With PBEsol, we obtain for kagome LuMn6Sn6 (P6/mmm) (spins ferromagnetic) a magnetic moment per atom of 1.01 Bohr magnetons per atom.
With PBE, we obtain for Pt (Fm-3m) a bulk modulus B of 250 GPa. In experiments on Pt (Fm-3m), the bulk modulus is 288.4 GPa (extrapolated to 0 K).
Calculations on trigonal ordered WS0.5Se1.5 (P3m1) (ε_[1-100] = -1.5%, uniaxial) with vdW-DF-C09 (remark: doubtful) yield an electron effective mass m* of 0.47 mₑ.
With WC, we obtain for trigonal PbMgSeTe (P3m1) an electron effective mass m* of 0.40 mₑ.